[DFT (r2SCAN)] Sr2CaAl7 [P-4m2]: lowest optical phonon at the zone centre (negative if imaginary) = 59.52 cm⁻¹
[PET-OMat-S (machine-learned potential)] Cr6IrRh [Pm-3, #200], biaxially strained by +2% in the (001) plane, cell otherwise fixed: energy relative to the unstrained cell = 14.91 meV/atom, mean in-plane stress, positive in tension = 8.626 GPa
[DFT (r2SCAN)] Hf2Ge [I4/mcm, #140], (110) biaxial strain, ε = +0.8% (remark: doubtful): density of states within about 0.2 eV of the Fermi level = 0.366 states/eV per atom
[DFT (LDA)] ordered Ga0.8Al0.2As [I-4, #82], (001) biaxial strain, ε = +1.5%: lowest optical phonon at the zone centre (negative if imaginary) = 89.92 cm⁻¹
[QSGW] sulphur dioxide [P21, #4]: theoretical smallest direct gap = 7.874 eV
[hybrid DFT (HSE06)] NbMoRuIr5 [Pmm2, #25] (remark: doubtful: it includes the strain energy of another functional's geometry): energy of formation = -0.5 eV/atom
[SevenNet-0 (machine-learned potential)] MoAu3 [I4/mmm]: volume = 17 Å³/atom
[hybrid DFT (HSE06)] NbOs3 [Pm-3m]: theoretical band gap = 0.0 eV
[DFT (r2SCAN)] LaCu2AsP [Cmcm]: density of states within about 0.4 eV of the Fermi level = 0.355 states/eV per atom
[WC] Ti3Zn [I4/mmm]: density of states within about 0.2 eV of the Fermi level = 0.996 states/eV per atom, mean Fermi velocity = 2.088 10⁵ m/s
[SCAN] AuPbBi [Fddd] (remark: doubtful: it includes the strain energy of another functional's geometry): energy of formation = 0.0 eV/atom
[DFT (PBEsol)] Ti8CuPdZn2 [I4/mmm] (remark: without LO-TO splitting): top optical phonon = 295 cm-1
[r2SCAN+D3(BJ)] C6H2F4O2 [P21/c], at 1 GPa: theoretical band gap = 3.3 eV
[PET-OMat-S (machine-learned potential)] Ca2CoWO6 [Fm-3m, #225]: bulk modulus = 149 GPa
[DFT (PBEsol)] Y3Ru2Al [P4/mmm]: bulk modulus = 97 GPa
[DFT (r2SCAN)] FeBSi [C2/m, #12]: net moment = 0.2 μB/atom
[DFT (r2SCAN)] NpB2Ge [R-3m]: net moment = 0.9 μB/atom
[rVV10] CH4As2Te [P21/c, #14]: energy of formation = 0.5 eV/atom
[GW (G0W0@PBE)] Sn6H18F2N2Pd [C2/m, #12]: theoretical smallest direct gap = 3.847 eV
[optB88-vdW] La2Mo2C3 [C2/m], +1.5% biaxial strain in the (100) plane: energy relative to the unstrained cell = 3.936 meV/atom, mean in-plane stress, positive in tension = 2.369 GPa
[TPSS] Fe6IrPdAl8 [I4/mmm]: density of states within about 0.4 eV of the Fermi level = 0.785 states/eV per atom, spin polarisation near the Fermi level = -52.20 %, largest spin moment on one atom = 0.844 μB
[RPA@r2SCAN] CrNbO3 [R-3, #148] (remark: doubtful: it includes the strain energy of another functional's geometry): energy of formation = -2.3 eV/atom
[DFT (LDA)] titanium diselenide [R-3m, #166], (0001) biaxial strain, ε = +0.8% (remark: doubtful: the average over energy may be far from the value at the Fermi level itself, and can even change the other way): density of states within about 0.2 eV of the Fermi level = 0.307 states/eV per atom
[DFT (PBEsol)] Mn3IrRhSe8 [Cm, #8], at 2 GPa (remark: not the ground state): net moment = 0.7 μB/atom
[DFT (r2SCAN)] C13H11Br2N2Sb [Cm, #8], (001) biaxial strain, ε = +1%: volume = 13 Å³/atom; vs measured: unstrained C13H11Br2N2Sb (Cm): volume = 12.23 Å³/atom (120 K, diffraction)
[HSE06+D3(BJ)] niobium disulphide [R-3m, #166], -3% [11-20] uniaxial strain, lateral dimensions fixed: density of states within about 0.2 eV of the Fermi level = 0.423 states/eV per atom, mean Fermi velocity = 6.007 10⁵ m/s, energy relative to the unstrained cell = 10.63 meV/atom, uniaxial stress, positive in tension = -6.301 GPa
[LDA (VWN)] K2NaYCl6 [R-3, #148], (0001) biaxial strain, ε = -3%: theoretical smallest direct gap = 5.081 eV
[DFT (PBEsol)] PdAu5Zn4 [Cmmm]: energy of formation = -0.3 eV/atom
[DFT (PBEsol)] Ti6Ga2O [Fm-3m, #225]: longitudinal speed of sound in a polycrystal = 6.314 km/s, transverse speed of sound in a polycrystal = 3.211 km/s, elastic Debye temperature = 440.5 K
[r2SCAN+D3(BJ)] C4H9NO2Se [P-1, #2]: theoretical smallest direct gap = 4.383 eV
[HISS] C10H10Br4N2Pt [C2/m, #12], keeping the C10H10Cl4N2Pt lattice: theoretical smallest direct gap = 2.378 eV
[DFT (r2SCAN)] Mn4Co3Ni [I4/mmm, #139]: volume = 12 Å³/atom